Calculated properties

Q: What does LDA give for RuNi4Al5 [P4/mmm] (remark: doubtful: it includes the strain energy of another functional's geometry)?
A: The energy of formation is -0.7 eV/atom.

Q: What does PBEsol give for Ag3Au3Sn2 [R3m]?
A: The density of states within about 0.2 eV of the Fermi level is 0.241 states/eV per atom.

Q: What does rev-vdW-DF2 give for Ta5Nb3 [Im-3m]?
A: The volume is 18 Å³/atom.

Task: estimate the r2SCAN+rVV10 result for PdSeBr [C2/m].
Answer: lattice constant a 13.38 Å, lattice constant b 3.534 Å, lattice constant c 7.314 Å, density 6.063 g/cm³, mean distance to the nearest neighbour 2.442 Å and β of the conventional cell 122.8 °

Task: estimate the PET-OMAD-S+D3(BJ) (machine-learned potential) result for HfPtSSe3 [Cm].
Answer: volume 20 Å³/atom

Task: estimate the r2SCAN+rVV10 result for BiAs7S12 [Pm].
Answer: computed smallest direct gap 1.167 eV

Q: What does r²SCAN give for Zr3Ru2Pt [P4/mmm] (biaxially strained by +3% in the (001) plane) (remark: doubtful)?
A: The energy relative to the unstrained cell is 17.05 meV/atom and the mean in-plane stress, positive in tension is 3.534 GPa.

Q: What does HSE06+D3(BJ) give for C10H12As2O4 [P-1]?
A: The mean electron mass is 1.69 m_e.

Task: estimate the PET-OMat-S (machine-learned potential) result for Ti6SnBi2 [P-62m].
Answer: energy of formation -0.1 eV/atom

Q: What does SCAN+rVV10 give for MgGeZnSe3 [P3m1] (under an applied pressure of 1 GPa)?
A: The volume is 20 Å³/atom.

Task: estimate the B3PW91 result for Ca2Si3O8 [C2/m] (biaxially strained by +0.5% in the (001) plane).
Answer: computed smallest direct gap 6.911 eV and median energy of the optical transitions 14.88 eV

Q: What does PBEsol give for W3Se3S2Te [Cm]?
A: The mean electron mass is 0.58 m_e.

Q: What does BLYP give for HT-TiPtGe [Pnma] (remark: doubtful: the average over energy may be far from the value at the Fermi level itself, and can even change the other way)?
A: The density of states within about 0.4 eV of the Fermi level is 0.485 states/eV per atom.

Task: estimate the HSE06 result for RhCu7 [Fm-3m] (+2% biaxial strain in the (001) plane, other dimensions held).
Answer: density of states within about 0.2 eV of the Fermi level 0.306 states/eV per atom, energy relative to the unstrained cell 8.693 meV/atom and mean in-plane stress, positive in tension 5.392 GPa

Q: What does SevenNet-l3i5 (machine-learned potential) give for KBe2BO3H2 [R32] (remark: doubtful: it relaxed to a cell whose proportions differ from the given one's by over 8%)?
A: The lowest optical phonon at the zone centre (negative if imaginary) is 76.59 cm⁻¹.

Task: estimate the PET-MAD-S 1.6 (machine-learned potential) result for BiOF [R-3m].
Answer: volume 15 Å³/atom
In experiments on BiOF (P4/nmm), the volume is 14.57 Å³/atom (diffraction).

Task: estimate the WC result for RbBeSb [P63/mmc].
Answer: computed band gap 0.7 eV

Task: estimate the PBEsol+DMFT result for MnPd5Si [P4/mmm] (+2.4% biaxial strain in the (001) plane).
Answer: largest lasting moment of a d shell in the paramagnet 4.155 μB and largest instantaneous moment of a d shell 4.230 μB

Task: estimate the optB88-vdW result for VNbO5 [P4/nmm] (+0.75% strain applied along the [100] axis) (remark: doubtful).
Answer: mean electron mass 1.48 m_e

Q: What does HSE06 give for Ga2As2Se3Te3 [P2/m] (-1% strain applied along the [010] axis)?
A: The computed band gap is 0.0 eV.

Task: estimate the r²SCAN result for Au2SnSb [P4/mmm].
Answer: density of states within about 0.2 eV of the Fermi level 0.425 states/eV per atom and mean Fermi velocity 11.92 10⁵ m/s

Q: What does HSE06 give for SrWO4 [P2/c]?
A: The computed band gap is 4.7 eV.

Q: What does PET-OMat-S (machine-learned potential) give for Ta3Cr5 [Cmmm]?
A: The energy of formation is 0.0 eV/atom.

Task: estimate the r²SCAN result for WAs2 [C2/m].
Answer: lattice constant a 9.080 Å, lattice constant b 3.351 Å, lattice constant c 7.715 Å, density 10.84 g/cm³, mean distance to the nearest neighbour 2.544 Å and β of the conventional cell 119.4 °
Experimentally, it has a = 9.085, b = 3.318, c = 7.69 Å (powder, X-ray diffraction, on the paper's own axes).

Q: What does PET-OMat-S (machine-learned potential) give for Cr5Ge3C [P63/mcm] (-3.6% strain applied along the [0001] axis)?
A: The volume is 12 Å³/atom.

Task: estimate the PBEsol result for KNaLiAu3P2 [R3m].
Answer: volume 22 Å³/atom

Task: estimate the OFR2 result for KNaSr2Cl6 [R3].
Answer: mean electron mass 0.45 m_e

Task: estimate the r2SCAN+D3(BJ) result for CH8AsN3O4 [P21/c] (under an applied pressure of 4 GPa).
Answer: volume 8 Å³/atom
When CH8AsN3O4 (P21/c) at ambient pressure is measured, the volume is 9.58 Å³/atom (295 K, diffraction).

Task: estimate the SevenNet-0 (machine-learned potential) result for Cu4Ba2SrCaBi4 [C2/m].
Answer: volume 29 Å³/atom

Q: What does r²SCAN give for Ni3Ir2PtCu9 [Cm] (remark: doubtful)?
A: The energy of formation is 0.0 eV/atom.

Task: estimate the HSE06 result for orthoenstatite-type MgGeO3 (biaxially strained by -0.75% in the (001) plane).
Answer: lowest optical phonon at the zone centre (negative if imaginary) 59.98 cm⁻¹

Task: estimate the HLE16 result for Ti3Si4C7 [R3m] (biaxially strained by +0.8% in the (0001) plane) (remark: doubtful).
Answer: mean electron mass 0.98 m_e